When SrBi2Te4 [R-3m] is calculated with DFT (r2SCAN), the magnetization M is 0.00 μ_B/atom.

When TiV₃O₈ [P1] is calculated with r2SCAN+U, the enthalpy of formation is -2.65 eV/atom.

When Sc3Rh4 [R-3] is calculated with r2SCAN+rVV10, the density is 8.18 g/cc, the formation energy with respect to competing phases is 26 meV/atom, the cohesive energy of the solid is 6.05 eV/atom and the DOS at the Fermi level is 0.56 per eV per atom.

We ran r2SCAN+U on cubic spinel CaFe₂O₄ and found that its compression modulus is 157 GPa. As measured, CaFe2O4 (Pnma) has a bulk modulus of 181 GPa (synchrotron powder diffraction in a diamond anvil cell).

When Ag₂GaBSe₄ [I-4] is calculated with hybrid DFT (HSE06), the static relative permittivity is 9.8.

When K₂Ga₄O₇ [P-31m] is calculated with PBE0, the high-frequency dielectric constant is 3.31, the frequency of the lowest Γ-point optical mode is 96 cm-1 and the wavenumber of the highest vibrational mode at the Brillouin zone center with TO–LO splitting is 840 cm-1.

When RuB₂ [P6/mmm] is calculated with DFT (r2SCAN), the density is 7.95 g/cc, the formation energy with respect to competing phases is 475 meV/atom, the cohesive energy of the solid is 6.06 eV/atom and the DOS at the Fermi level is 0.67 per eV per atom. In the lab, RuB2 (Pmmn) shows a density of 7.567 g/cm³ (X-ray).

We ran r2SCAN+rVV10 on Ho3Mg8 [R-3m] and found that its density is 4.28 g/cc, its formation energy with respect to competing phases is 18 meV/atom and its DOS at the Fermi level is 0.48 per eV per atom.

We ran r2SCAN+rVV10 on a (10-11)-oriented surface of Cu₃TaTe₃S [R3m] (remark: may be polar) and found that its E_surf is 0.69 J/m^2.

We ran r2SCAN+U on CrTaO₄ [C2/m] and found that its shear modulus G is 78 GPa and its tensile modulus is 205 GPa. Measurements on CrTaO4 (alloy, P42/mnm) find a shear modulus of 107 GPa and a Young's modulus of 268 GPa.

We ran hybrid DFT (HSE06) on Na₃AlF₆ [P2₁/c] and found that its theoretical minimum direct band gap is 9.61 eV.

We ran r2SCAN+rVV10 on La₃GeN [Pm-3m] and found that its magnetization M is 0.00 μ_B/atom.

When Ca₃GaN₃ [P6₃/m] is calculated with DFT (r2SCAN), the density is 3.44 g/cc, the formation energy with respect to competing phases is -8 meV/atom and the cohesive energy of the solid is 4.32 eV/atom.

When Y₂ZrN₃ [I4/mmm] is calculated with r2SCAN, quasi-harmonic to first order, the αV/3 at 300 K (r2SCAN) is 8.0 10⁻⁶/K, the average linear thermal expansion coefficient from 300 to 1000 K calculated with r2SCAN is 9.1 10⁻⁶/K, the r2SCAN Grüneisen parameter γ at 300 K is 1.82 and the r2SCAN thermal pressure coefficient at 300 K is 4.53 MPa/K.

When MoSeS [P-3m1] is calculated with r2SCAN+rVV10, the shear modulus G is 29 GPa and the tensile modulus is 74 GPa.

When Na₂MgGeTe₄ [I-42m] is calculated with AMSET without the carriers' screening of phonons (r2SCAN's bands fitted to HSE06's, with spin-orbit coupling), the relative contribution of polar optical phonons to hole scattering in the pure crystal at 900 K is 94 %, the ratio of the maximum p-type power factor along the best axis to the worst-axis power factor at the same carrier concentration (AMSET, 900 K) is 1.6, the doping-optimised p-type AMSET power factor along the most favourable axis at 900 K is 12.1 μW/(cm K²), the p-type conductivity at p = 10¹⁹ cm⁻³ and 900 K (AMSET) is 6 S/cm and the μh (p = 10¹⁹ cm⁻³, 900 K, AMSET) is 4 cm²/Vs.